| compound | symmetry | system | method | remark | VBM depth below vacuum [eV] | lab value |
|---|---|---|---|---|---|---|
| Ge2SSe | P21/m | sheet, 1 layer | HSE06@PBE | - | 4.8 | Ge2SSe (alloy, Pnma): ionisation energy = 5.6 eV (XPS) |
| Na3HF2 | C2/m | (100) surface, 10.0 Å film | PBE | - | 4.5 | - |
| alpha-lithium nitride | - | (10-10) slab, 9.4 Å slab | r2SCAN | - | 2.9 | - |
| GaAl2PAs2 | Imm2, #44 | (010) slab, 12.0 Å slab | HSE06@PBE | - | 5.7 | - |
| Janus SnSSe | P3m1, #156 | two-dimensional structure, 2-layer-thick film | LDA | doubtful | 6.5 | - |
| wurtzite indium(III) arsenide | - | (10-10) slab, 15.1 Å slab | HSE06 | - | 5.2 | InAs (F-43m): ionisation energy = 5.3 eV (photoemission threshold) |
| wurtzite aluminum nitride | P63mc, #186 | (10-10) slab, 13.5 Å slab | TPSS | - | 5.6 | AlN (P63mc): ionisation energy = 9.5 eV (air-exposed epitaxial film, unchanged after sputter and anneal, synchrotron ARUPS) |
| hafnium titanate | I-4m2, #119 | (100) slab, 7.7 Å slab | rSCAN | - | 7.2 | - |
| SiGe | Pmma | (001) surface, 5.5 Å film, hydrogen-capped | MS2 | - | 5.5 | - |
| Ga5AlN6 | P31m, #157 | (10-10) slab, 14.4 Å slab | PW91 | - | 5.9 | - |
| Cs2O | R-3m | (11-20) surface, 6.4 Å film | LDA | - | 2.6 | - |
| Ga2TeSe | - | sheet | revPBE+D3(BJ) | doubtful | 5.4 | - |
| CdHgZn3S5 | R3m, #160 | (11-20) slab, 3.9 Å slab | PBEsol | - | 6.0 | - |
| LiSbO2 | P4mm, #99 | two-dimensional structure, 3-layer-thick film | r2SCAN | doubtful | 5.2 | - |
| CdHgS2 | P3m1, #156 | (11-20) slab, 6.2 Å slab | PW91 | - | 6.0 | - |
| 3C-silicon carbide | F-43m, #216 | (110) slab, 15.4 Å slab, dangling bonds saturated with H | PBEsol+D3 | - | 5.1 | - |
| BeZn2S2Se | Imm2, #44 | (010) slab, 16.7 Å slab | PBE0@PBE | - | 6.9 | - |
| α-quartz germanium oxide | - | (0001) slab, 7.7 Å slab | HSE06 | - | 9.6 | - |
| AsPTe3 | C2/m, #12 | two-dimensional structure, 2-layer-thick film | PBE+D3(BJ) | - | 4.4 | - |
| Bi2Te2Se | R-3m, #166 | two-dimensional structure, 2-layer-thick film | PBE+D3(BJ) | - | 5.1 | - |
| Sn3Se2Te | P-3m1 | (11-20) surface, 8.7 Å film | HSE06@PBE | - | 4.8 | - |
| SnSiC2 | P63mc, #186 | (11-20) slab, 8.4 Å slab | r2SCAN | - | 4.8 | - |
| PbSnTe2 | - | (110) film, about 10 Å thick ({100} on the underlying cubic axes) | r2SCAN | - | 4.0 | - |
| cuprite dicopper oxide | - | (111) slab, 7.2 Å slab | PBEsol | - | 4.8 | ionisation energy = 5.62 eV (cuprite, simple cubic, (111) face, 300 K, photoemission with 6 eV laser light) |
| MoWTe4 | C2/m, #12 | two-dimensional structure, layer count 1 | rVV10 | - | 4.9 | - |
| Mg6S3Te2Se | P31m, #157 | (10-10) slab, 19.2 Å slab | LDA | - | 6.1 | - |
| MgZnCl4 | - | two-dimensional structure | HSE06+D3(BJ) | - | 8.9 | - |
| Ge2SeTe | Pmc21, #26 | two-dimensional structure, layer count 1 | optB88-vdW | doubtful | 4.5 | - |
| NaGe2N3 | Cmc21, #36 | (110) slab, 10.1 Å slab | HSE06@PBE | - | 5.6 | - |
| sodium bisulfide | - | film, in (100) orientation,, thickness ≈ 11 Å, indices referred to the ordered cell | LDA+SOC | - | 5.2 | - |
| PbSiCTe | R3m, #160 | two-dimensional structure, layer count 1 | rVV10 | doubtful | 4.5 | - |
| BiSbTe3 | Cm, #8 | two-dimensional structure, layer count 1 | LDA | - | 5.1 | - |